Calculations on Na3Li3V2F12 (R-3c) with r²SCAN+U yield a net magnetic moment μ of 0.2 μ_B/atom.
With DFT (r2SCAN), we obtain for YSc2Cu3 (P4/mmm) a CIELAB lightness L* of 70, an a* (CIELAB colour) of -1, a b* of 12 and a colour coordinate C* (CIELAB) of 12.
With DFT (r2SCAN), we obtain for Y2Pt3ZnGe4 (#115) an Y 4d orbital occupancy per atom of 2.1, an occupied Y 4d band center relative to the Fermi level of -2.72 eV, a Pt 5d orbital occupancy per atom of 9.0, an occupied Pt 5d band center relative to the Fermi level of -4.06 eV, a Zn 3d orbital occupancy per atom of 9.9 and an occupied Zn 3d band center relative to the Fermi level of -7.77 eV.
With DFT (r2SCAN), we obtain for 119Sn Mössbauer spectroscopy of Co2RhSn3 (#65) a ⟨δ⟩ relative to CaSnO3 or SnO2 of 1.77 mm/s.
Calculations on La2Pt4Ga3P (#115) with DFT (r2SCAN) yield a DOS(E_F) (with SOC) of 0.56 per eV per atom.
Calculations on TmTaO4 (#13) with DFT (r2SCAN) yield an effective mass of holes at 36° to the c-axis of 1.4 m_0, a hole effective mass along b of 3.3 m_0 and a m_h at 36° to the (100) plane normal of 4.3 m_0.
Calculations on 121Sb Mössbauer spectroscopy of TaNb2Sb (#131) with DFT (r2SCAN) yield an isomer shift (IS) at the Sb site relative to InSb of 3.47 mm/s, a Mössbauer quadrupole coupling of antimony of 0.77 mm/s, a main component V_zz of the EFG tensor at Sb of -1.75 ×10²¹ V/m² and a η_Q(Sb) of 0.74.
In the lab, Bi6GeTe10 (R-3m) shows a formation enthalpy of -312.8 kJ/mol (powder, 298 K, EMF of concentration cells). With r²SCAN+rVV10, we obtain for Bi6GeTe10 (R-3m) an enthalpy of formation of -0.2 eV/atom.
Calculations on NbCd3 (Pm-3m) with DFT (r2SCAN) yield a mean atoms-in-molecules (AIM) charge on Nb of 0.76 e and a mean atoms-in-molecules (AIM) charge on Cd of -0.25 e.
Calculations on CrP4O12 (#15) with r²SCAN+U shifted to the HSE06 gap yield a n (λ = 589 nm, E at 3° to c) of 0.99, a n_b(589 nm) of 1.24 and a RI at 589 nm (almost normal to the bc plane) of 1.74.
Calculations on BaFeRhAs2 (#119) with DFT (r2SCAN) yield an average on-site plus induced spin moment μ_s per Fe of 2.68 Bohr magnetons.
With DFT (r2SCAN), we obtain for LaCu2Zn4 (#139) a mean La Bader volume of 20.6 Å^3, a mean Cu Bader volume of 14.8 Å^3 and a mean Zn Bader volume of 15.7 Å^3.
Calculations on ordered W0.5Mo0.5SeS (#156) with r²SCAN shifted to the HSE06 gap + SOC yield a calculated offset of the absorption onset above the band gap of 1.03 eV, a threshold energy for direct absorption of 10 per micrometer of 2.12 eV, an absorption coefficient at 589 nm from direct transitions of 9.5 per μm and an ideal solar cell efficiency for a 0.5 μm thick absorber with direct absorption only of 8.6 %.
With r²SCAN+rVV10, we obtain for Ca3SbP (Pmmn) a valence-band separation E_v1 − E_v2 of 0.12 eV.
Calculations on CuVO3 (#8) with DFT (r2SCAN) yield an E_hull of 49 meV per atom, an energy of cohesion of 5.29 eV/atom and a ρ_calc of 3.70 g cm⁻³.
With r²SCAN+rVV10, we obtain for KCuMgSe2 (P2/c) an effective mass of holes at 2° to the c-axis of 0.90 m_0, a hole effective mass along b of 1.9 m_0 and a m_h at 2° to the (100) plane normal of 6.1 m_0.
With DFT (r2SCAN), we obtain for Ba3TiTa4O15 (#7) a Ba 5p orbital occupancy per atom of 5.9, an occupied Ba 5p band center relative to the valence band maximum of -10.65 eV, a Ti 3d orbital occupancy per atom of 2.0, an occupied Ti 3d band center relative to the valence band maximum of -2.91 eV, a Ta 5d orbital occupancy per atom of 2.3 and an occupied Ta 5d band center relative to the valence band maximum of -3.88 eV.
With r²SCAN+rVV10 shifted to the HSE06 gap, we obtain for NpS2Br2 (#12) a n (λ = 589 nm, E at 7° to c) of 2.39, a RI at 589 nm (almost normal to the bc plane) of 2.50 and a refractive index n at 4° from [010] (λ = 589 nm) of 3.04.
With r²SCAN+U, we obtain for CuP4O11 (P-1) a Cu 3d orbital occupancy per atom of 9.1, an occupied Cu 3d band center relative to the valence band maximum of -2.64 eV, a P 3p orbital occupancy per atom of 1.1, an occupied P 3p band center relative to the valence band maximum of -6.24 eV, an O 2p orbital occupancy per atom of 4.9 and an occupied O 2p band center relative to the valence band maximum of -3.40 eV.
With r²SCAN+rVV10, we obtain for Pb2YPaS6 (#146) a m*_DOS (electrons) of 31 m_0, an effective density of states in the conduction band at 300 K of 4.4e+21 cm^-3, an energy separation to the next conduction band of 0.11 eV, an effective mass (holes) of 2.8 m_0, a hole density-of-states effective mass of 5.5 m_0 and a valence-band effective DOS at 300 K of 3.3e+20 cm^-3.
With r²SCAN shifted to the HSE06 gap, we obtain for PbCd2F8 (#121) a threshold energy for direct absorption of 1 per micrometer of 4.14 eV, a calculated offset of the absorption onset above the band gap of 0.61 eV, a threshold energy for direct absorption of 10 per micrometer of 4.69 eV, an absorption coefficient at 589 nm from direct transitions of 0.00 per μm and an ideal solar cell efficiency for a 0.5 μm thick absorber with direct absorption only of 0.0 %.
Calculations on VWMo4 (#65) with DFT (r2SCAN) yield an enthalpy of formation of -0.1 eV/atom.
With DFT (r2SCAN), we obtain for 193Ir Mössbauer spectroscopy of Sr2IrZn2 (#12) a chemical isomer shift of Ir relative to iridium metal of 1.24 mm/s.
With DFT (r2SCAN), we obtain for Sc2ZnSi (#11) an enthalpy of formation of -0.6 eV/atom.
With r²SCAN+rVV10 shifted to the HSE06 gap, we obtain for LiBeBr3 (P21/m) a n_∞ of 1.81, an optical permittivity ε_opt of 3.27, a refractive index n (λ = 589 nm) of 1.84, a zero-frequency electronic birefringence Δn(0) of 0.023, a refractive-index anisotropy at 589 nm of 0.025 and an Abbe number (ν_d) of 40.
With DFT (r2SCAN), we obtain for Na5ErMo4O16 (#88) a main component V_zz of the EFG tensor at Mo of -7.31 ×10²¹ V/m², a η_Q(Mo) of 0.16, a magnitude of C_Q(Mo) of 3.89 MHz and a highest zero-field quadrupole resonance frequency of the Mo nuclei of 1.16 MHz.
With DFT (r2SCAN), we obtain for Ta2CoIrSn2 (#6) a conduction-band effective mass of 2.00 m_0.
With DFT (r2SCAN), we obtain for ordered Ba0.5Sr0.5Cu5 (#47) a minimum Cu–Cu interatomic distance of 2.48 angstrom, a shortest Sr–Cu distance of 3.03 angstrom and a shortest Ba–Cu distance of 3.09 angstrom.
Calculations on Fr2CaBr2Cl2 (#139) with r²SCAN+rVV10 yield a m*_DOS (electrons) of 0.35 m_0, an effective density of states in the conduction band at 300 K of 5.2e+18 cm^-3, an energy separation to the next conduction band of 0.48 eV, an effective mass (holes) of 3.1 m_0, a hole density-of-states effective mass of 6.0 m_0 and a valence-band effective DOS at 300 K of 3.7e+20 cm^-3.
With hybrid DFT (HSE06), we obtain for TlCd(NO2)3 (#146) a calculated bandgap of 3.9 eV.
With r²SCAN+rVV10, we obtain for KPdAs (C2/m) a shortest Pd–As distance of 2.45 angstrom and a shortest K–Pd distance of 3.07 angstrom.
With r²SCAN+rVV10, we obtain for Fr2VAs2 (Ibam) a net magnetic moment μ of 0.0 μ_B/atom.